Crystal, Space group, Case, Theory, Remark, ω_max(Γ) [1/cm], observed
Sr6N2PSb, P4/mmm, on the lattice of Ca6N2PSb, PBEsol, without LO-TO splitting, 535, -
C2SiTi, No. 186, -, PBE, without LO-TO splitting, 780, -
B2 AlCo, -, +2% [111] uniaxial strain, PBE, without LO-TO splitting, 331, -
InLiO2, No. 166, -, PBEsol, without LO-TO splitting, 485, -
InGaAs2, P3m1, -1% biaxial strain in the (10-10) plane, PET-OMat-S (machine-learned potential), without LO-TO splitting, 235, -
rock-salt TiN, Fm-3m, -1.2% uniaxial strain along [111], GFN1-xTB (tight binding), without LO-TO splitting, 291, -
As2BIn3P2, No. 160, -, PET-OMAD-S (machine-learned potential), without LO-TO splitting, 690, -
Si3Sn, No. 164, biaxially strained by -0.5% in the (10-10) plane, PET-OMat-S (machine-learned potential), without LO-TO splitting, 464, -
LaNaO6Ti2, No. 44, -, MACE-MPA-0 (machine-learned potential), without LO-TO splitting, 802, -
Ta2TiN3, P-6, -, PET-OMat-S (machine-learned potential), without LO-TO splitting, 668, -
CoOSeZn, No. 156, -, PBEsol, without LO-TO splitting, 517, -
alpha-GeTe, R3m, -1.6% biaxial strain in the (10-10) plane, PBE, without LO-TO splitting, 160, "unstrained GeTe (rhombohedral, R3m): highest zone-centre phonon 122 cm⁻¹ (A1 mode, Raman)"
AlGa2O6Sc, No. 146, -, SevenNet-l3i5 (machine-learned potential), without LO-TO splitting, 661, -
InAlN2, P3m1, +0.8% biaxial strain in the (0001) plane, PBEsol, without LO-TO splitting, 699, -
NbO6Sr2Zr, No. 123, -, PBE, without LO-TO splitting, 688, -
Ge2O6SnTi, No. 123, -, SevenNet-l3i5 (machine-learned potential), without LO-TO splitting, 867, -
CeRu2Si2, No. 139, -, SevenNet-0 (machine-learned potential), without LO-TO splitting, 351, -
tetragonal CsO2, No. 139, under 6 GPa pressure, PBEsol, without LO-TO splitting, 1206, "CsO2 (I4/mmm) at ambient pressure: highest zone-centre phonon 1134 cm⁻¹ (powder, 295 K, Raman)"
Ni3Pd, No. 166, -, MACE-MPA-0 (machine-learned potential), without LO-TO splitting, 272, -
Hf2NiRuSi2, No. 166, -, PET-OMat-S (machine-learned potential), without LO-TO splitting, 287, -
Mg2O5Zn3, No. 44, -, MACE-MPA-0+D3(BJ) (machine-learned potential), without LO-TO splitting, 569, -
BaO3Sn2, No. 129, -, LDA, without LO-TO splitting, 451, -
Sc2InGaS6, P-3m1, -, MACE-MPA-0+D3(BJ) (machine-learned potential), without LO-TO splitting, 435, -
AsBrZn2, No. 160, -, PET-OMat-S (machine-learned potential), doubtful: it relaxed to a cell whose proportions differ from the given one's by over 8%; without LO-TO splitting, 258, -